DFT results

Formula	Space group	System	Theory	Remark	Work function [eV]	expt.
Ni2Ta	-	(110)-oriented slab, about 11 Å thick, with Fe for the outermost Ni	PBE	-	4.93	-
W2MoGe2Si4	Fmm2	(100) surface, 9.2 Å film	PBEsol	-	4.42	-
Ti2Cl3Br3	R3	sheet, 2 layers	r2SCAN+rVV10	doubtful: the run may have ended in a false, metastable or unconverged electronic or spin state	5.41	-
monoclinic ordered Hf0.5Ti0.5Si0.5Ge0.5(010) surface	Pm	9.2 Å film	PBEsol	-	3.86	-
monoclinic Cu4AgCo2(100) surface	C2/m	5.3 Å film	r2SCAN	-	4.58	-
CoAl2	P-3m1	(11-20) surface, 5.5 Å film	BLYP	-	3.64	-
4H hexagonal silver(10-10) surface	-	10.2 Å film	PBEsol	-	4.45	Ag (phase not stated): work function = 4.3 eV (vacuum work function)
theta-tantalum nitride(11-20) surface	P-6m2	7.3 Å film	PBEsol	-	4.48	TaN (phase not stated): work function = 4.3 eV (film, approximate, gate metal)
orthorhombic zirconium digermanide(010) surface	Cmcm	14.9 Å film	PBE	-	4.15	-
WC-type TaC	P-6m2	(11-20) surface, 9.1 Å film	PBEsol	-	4.17	TaC (Fm-3m): work function = 3.8 eV
rhombohedral SnAgTeSe(11-20) surface	R3m	4.2 Å film	WC	-	4.98	-
CoNi	Pmmn	(001) surface, 17.1 Å film	PBEsol	-	4.33	-
orthorhombic PdPtGeSi(100) surface	Pmn21	7.2 Å film	PBE	-	4.67	-
monoclinic ordered W0.5Mo0.5Si2(100) surface	C2/m	11.8 Å film	PBE	-	4.49	-
VO2	-	(100) film, about 11 Å thick	PBE	-	5.63	-
copper	-	(110)-oriented slab, about 11 Å thick, with Sb for the outermost Cu	PBE+D3(BJ)	-	3.96	-
α-titanium monoxide(010) surface	-	4.1 Å film	r2SCAN	-	2.62	TiO (phase not stated): work function = 4.7 eV (photoemission spectroscopy)
3R graphite (carbon)	-	two-dimensional structure, 5 layers	rev-vdW-DF2	-	4.45	C (graphene, P63/mmc): work function = 4.5 eV (monolayer, UPS)
ordered Sc0.5In0.5N	-	(110)-oriented slab, about 9 Å thick ({100} on the underlying cubic axes), with Ga for the outermost Sc	PBEsol	doubtful	4.60	-
monoclinic RhRu(001) surface	C2/m	8.2 Å film	PBEsol	-	5.17	-
trigonal Al3Cu2(10-10) surface	P-3m1	14.4 Å film	r2SCAN	-	4.70	-
HfNBr	-	S substituting for Br in a sheet, 1 in 8	PBEsol	doubtful	6.05	-
B2 CoGa(110) surface	-	16.3 Å film	MS2	-	4.90	-
lautite (CuAsS)	-	(001) slab, 5.4 Å film	LDA	-	4.78	-
HfVSi4	Amm2	(010) surface, 7.1 Å film	r2SCAN	-	4.66	-
tetragonal SnSrP(100) surface	P4/nmm	10.8 Å film	r2SCAN	-	3.58	-
monoclinic NbTiGe2Si2(100) surface	C2	8.6 Å film	PBEsol	-	4.37	-
orthorhombic SnCu2Au(100) surface	Ama2	6.5 Å film	PBE+rVV10L	-	4.61	-
V2WC3	P-62c	(10-10) surface, 4.3 Å film	PBEsol	-	4.29	-
gallium(II) sulfide	-	silicon on the gallium site in a sheet, 1 in 18	PBEsol	doubtful	3.96	-
trigonal NiCo2Si6(10-10) surface	P-3m1	6.5 Å film	PBEsol	-	4.91	-
monoclinic Ni3Pd2(100) surface	C2/m	7.3 Å film	PBEsol	-	5.02	-